When ReAlSi [I4mm] is calculated with r2SCAN meta-GGA, the energy of formation is -0.5 eV/atom.

When Mg₂PdAg [#225] is calculated with DFT (PBE), the energy of formation is -0.5 eV/atom.

When ThIr2Si2 [P4/nmm] is calculated with r2SCAN meta-GGA, the energy of formation is -1.2 eV/atom.

When NaNH₂ [#5] is calculated with r2SCAN+D3, the energy of formation is -0.4 eV/atom. Measurements on NaNH2 (Fddd) find a formation enthalpy of -123.8 kJ/mol, or -0.3209 eV/atom (powder, 298.15 K, National Bureau of Standards selected thermochemical value).

We ran r2SCAN meta-GGA on LiHfRh₂ [#225] and found that its energy of formation is -0.7 eV/atom.

We ran r2SCAN+rVV10 on BaPd2P2 [P4/mmm] and found that its energy of formation is -0.9 eV/atom.

When CsAgBrCl [#129] is calculated with r2SCAN+rVV10, the energy of formation is -1.4 eV/atom.

When PbSbTe₂ [#166] is calculated with r2SCAN meta-GGA, the energy of formation is -0.1 eV/atom.

We ran r2SCAN meta-GGA on WAl3B8 [Fmmm] and found that its energy of formation is -0.1 eV/atom.

We ran r2SCAN meta-GGA on Sr₃TlN [#221] and found that its energy of formation is -0.6 eV/atom.

We ran rev-vdW-DF2 on defect chalcopyrite CdIn₂Te₄ and found that its energy of formation is -0.3 eV/atom.

We ran r2SCAN+rVV10 on stibnite Sb2S3 [Pnma] and found that its energy of formation is -0.3 eV/atom. Measurements on it find a formation enthalpy of -36 kcal/mol, or -0.312 eV/atom (298 K).

When NaLaTi₂O₆ [#146] is calculated with rev-vdW-DF2, the energy of formation is -3.2 eV/atom.

When Ge₂O₃ [#148] is calculated with rev-vdW-DF2, the energy of formation is -1.6 eV/atom.

When delafossite CuInO2 [R-3m] is calculated with r2SCAN+rVV10, the energy of formation is -1.4 eV/atom.

We ran r2SCAN meta-GGA on KTlTe₃ [#1] and found that its energy of formation is -0.5 eV/atom.